Computed values

Calculations on HfNiSi in Pnma with r²SCAN yield a G of 115 GPa and a Young modulus of 285 GPa.

Calculations on Ta4AlC3 in P6_3/mmc with r²SCAN yield a G of 159 GPa and a Young modulus of 393 GPa. As measured, Ta4AlC3 (P63/mmc) has a shear modulus of 132 GPa (β, 413 MAX phase) and a Young's modulus of 324 GPa.

Calculations on Ti3NiAl2C in Fd-3m with r²SCAN yield a G of 116 GPa and a Young modulus of 283 GPa.

Calculations on Ca2CdP2 in Cmc2_1 with r²SCAN yield a G of 34 GPa and a Young modulus of 84 GPa.

With r²SCAN+rVV10, we obtain for BaCdPF in P4/nmm a G of 31 GPa and a Young modulus of 79 GPa.

Calculations on pyroxmangite (manganese metasilicate) with r²SCAN+U yield a G of 47 GPa and a Young modulus of 122 GPa.

Calculations on Fe2ZrO5 in Cmcm with r²SCAN+U yield a G of 65 GPa and a Young modulus of 172 GPa.

With r²SCAN, we obtain for CaAg2S2 in P-3m1 a G of 29 GPa and a Young modulus of 76 GPa.

With r²SCAN+rVV10, we obtain for K3Au3Bi2 in R-3m a G of 11.8 GPa and a Young modulus of 30.4 GPa.

Calculations on Cu5S4 in I-42m with r²SCAN yield a G of 29 GPa and a Young modulus of 80 GPa.

Calculations on Cu3Si in P63/mmc with r²SCAN yield a G of 64 GPa and a Young modulus of 169 GPa.

With r²SCAN+U, we obtain for Li5NiO4 in Aea2 a G of 53 GPa and a Young modulus of 132 GPa.

With r²SCAN, we obtain for CuGe2P3 in Cc a G of 59 GPa and a Young modulus of 146 GPa.

Calculations on Zr6FeGa2 in P-62m with r²SCAN yield a G of 50 GPa and a Young modulus of 130 GPa.

With r²SCAN+rVV10, we obtain for Ni3IrTe8 in C2/m a G of 28 GPa and a Young modulus of 71 GPa.

Calculations on Cu2HgBr4 in I-42m with r²SCAN+rVV10 yield a G of 6 GPa and a Young modulus of 17 GPa.